Computed values

Calculations on Ti₂Co₃Zn (P3̄m1) with SevenNet-0 (machine-learned potential) yield a ΔEf of -0.42 eV per atom.
Calculations on MgGa₂Te₄ (Ama2) with revTPSS yield a ΔEf of -0.44 eV per atom.
With r2SCAN, we obtain for InGa₂BP₄ (P4̄m2) a ΔEf of -0.25 eV per atom.
With AM05, we obtain for PbCd₆Te₇ (R3m) (remark: doubtful: it includes the strain energy of another functional's geometry) a ΔEf of -0.31 eV per atom.
Calculations on Y4PtNi3 (I4/mmm) with HSE06 yield a ΔEf of -0.62 eV per atom.
With PBEsol, we obtain for Pb₂AlNbO₆ (Fm3̄m) a ΔEf of -2.26 eV per atom.
Calculations on Cs₂Cu₂HfTe₄ (C222) with HSE06 yield a ΔEf of -0.86 eV per atom.
Calculations on BaSr2MgBi2O (I4mm) with r2SCAN yield a ΔEf of -1.44 eV per atom.
Calculations on SbIr₇ (Fm3̄m) with r²SCAN-L (remark: doubtful: it includes the strain energy of another functional's geometry) yield a ΔEf of 0.08 eV per atom.
Calculations on Zr₆Zn₇ (R3̄m) with MACE-MPA-0 (machine-learned potential) yield a ΔEf of -0.26 eV per atom.
Calculations on beta-FeB with PBEsol yield a ΔEf of -0.43 eV per atom. Measurements on FeB (Pnma) find a formation enthalpy of -71.13 kJ/mol (298 K).
Calculations on MoIr₂ (P6/mmm) with r2SCAN yield a ΔEf of -0.08 eV per atom.
With N12, we obtain for Co₆Cu₂AgAl₆ (Fmmm) (remark: doubtful: it includes the strain energy of another functional's geometry) a ΔEf of -0.25 eV per atom.
Calculations on Ta₂VSiC₄ (P3m1) with r2SCAN yield a ΔEf of -0.05 eV per atom.
Calculations on BaFePtO6 (P-31c) with PBEsol yield a ΔEf of -1.39 eV per atom.
With PET-OMat-S (machine-learned potential), we obtain for NiAs-type PtSn a ΔEf of -0.58 eV per atom. Experiment gives PtSn (P63/mmc) a formation enthalpy of -117 kJ/mol (give or take 0.022, at 298 K, by direct calorimetry).
With PBEsol, we obtain for CaTiIrAl (F4̄3m) a ΔEf of -0.40 eV per atom.
Calculations on Ti2SC (P63/mmc) with PBEsol yield a ΔEf of -1.39 eV per atom.
With PBEsol, we obtain for NiRh2Al3 (P-3m1) a ΔEf of -0.91 eV per atom.
Calculations on In₂GaAlSb₄ (P3m1) with PBEsol yield a ΔEf of -0.07 eV per atom.
With PET-OMat-S+D3(BJ) (machine-learned potential), we obtain for C₂₂H₁₂S₄ (P1̄) a ΔEf of 0.02 eV per atom.
With LAK, we obtain for BaAgAsO4 (P-42c) a ΔEf of -1.79 eV per atom.
Calculations on Sn₃S₄Te₂ (P3m1) with HSE06+D3(BJ) (remark: doubtful: it includes the strain energy of another functional's geometry) yield a ΔEf of -0.12 eV per atom.
With HSE06, we obtain for NaIn₂Cl₃ (Immm) a ΔEf of -1.19 eV per atom.